Computed values

With rSCAN, we obtain for a sheet of PbI2 [Cmce] (3 layers) an orientationally averaged effective hole mass (harmonic average) of 0.986 m_0.

Calculations on a (100) slab of Co1 Ge1 Pd1 Si1 [P2_1] (9.4 Å film) with PBEsol yield a D(E) averaged from about 0.2 eV below to about 0.2 eV above E_F of 0.488 states/eV per atom.

With PBEsol, we obtain for Pd3 Pt2 Ru1 Si3 [Amm2] a formation energy per atom of -0.6 eV atom⁻¹.

Calculations on a (010) slab of Al2 Cu1 Mg1 [Cmcm] (13.8 Å film) with PBEsol yield an average nearest-neighbor distance of 2.526 Å, a slab thickness between the outermost nuclei of 12.48 Å and a shortest interatomic distance of 2.470 Å.

With PBE0@PBE, we obtain for a neutral Ge-on-Zr antisite defect (site 2 of 2) in ordered ZrSi0.5Ge0.5O4 [C2] (24-atom cell) a computed max. energy gap near E_F of 4.609 eV and a computed HOMO-LUMO energy gap ΔE_HL of 4.609 eV.

In experiments on bulk Sn3N4 (Fd-3m), the band gap is 1.6 eV (powder, soft X-ray absorption and emission spectroscopy). Calculations on a (0001) slab of β-tin nitride (8.6 Å film) with PBE yield a computed band gap of 0.0 eV.

As measured, Ti (phase not stated) has a mean surface energy of 1.7 J/m² (high temperature, printed temperature unit doubtful). Calculations on a (001) slab of titanium (Ti) [Fm-3m] (10.3 Å film) with CHGNet 0.3.0 (machine-learned potential) yield a surface energy of 0.8 J/m2.

Experiment gives CuInTe2 (I-42d) a bulk modulus of 45 GPa (at room temperature). With CHGNet 0.3.0 (machine-learned potential), we obtain for CuInTe2 [I-42d] a bulk elastic modulus of 41 GPa.